DFT results

Formula  Space group  Case  Method  Remark  Ionization potential [eV]  observed
lithium phosphide Li$_{3}$P  Fm$\bar{3}$m, #225  (111) slab  r2SCAN+rVV10  -  3.05  -
anatase (TiO$_{2}$)  -  (101) slab  r²SCAN  -  7.74  ionisation energy = 8.07 eV ((101) face, photoelectron spectroscopy)
KTaN2  I-42d  (100) surface  r2SCAN+rVV10  -  3.47  -
SmSI  R-3m  (0001) surface  rev-vdW-DF2  4f levels left out  6.47  -